First-principles data

ordered SnS0.5Se0.5 (Pmn2_1, no. 31), (100) slab, 6.2 Å film by DFT (PBEsol) → E_vac − E_VBM 4.9 eV
LaYNb2O8 (C2, no. 5), neutral La antisite on the Nb site (La_Nb) (site 2 of 2), 24-atom cell by revPBE → total magnetic moment per cell 2 μB, maximum local spin moment 0.450 μB
PbSi2Ge3 (I-4m2), (100) surface, 4.1 Å film by DFT (LDA) (remark: doubtful: it includes the strain energy of another functional's geometry) → surface energy γ 0.8 J m-2
hafnium nitride (Immm, no. 71) by PET-OMat-S (machine-learned potential) → cell volume per atom 12 Å3/atom; vs observed: HfN (Fm-3m): volume 11.53 Å³/atom (diffraction)